crystal  symmetry  system  theory  volume [Å³/atom]  expt.
Sc4AlN5  C2/m  -  DFT (LDA)  10.4  -
K₂HgO₂  I4/mmm  -2% biaxial strain in the (110) plane  DFT-PBEsol  20.3  unstrained K2HgO2 (I4/mmm): volume 21.42 Å³/atom (diffraction)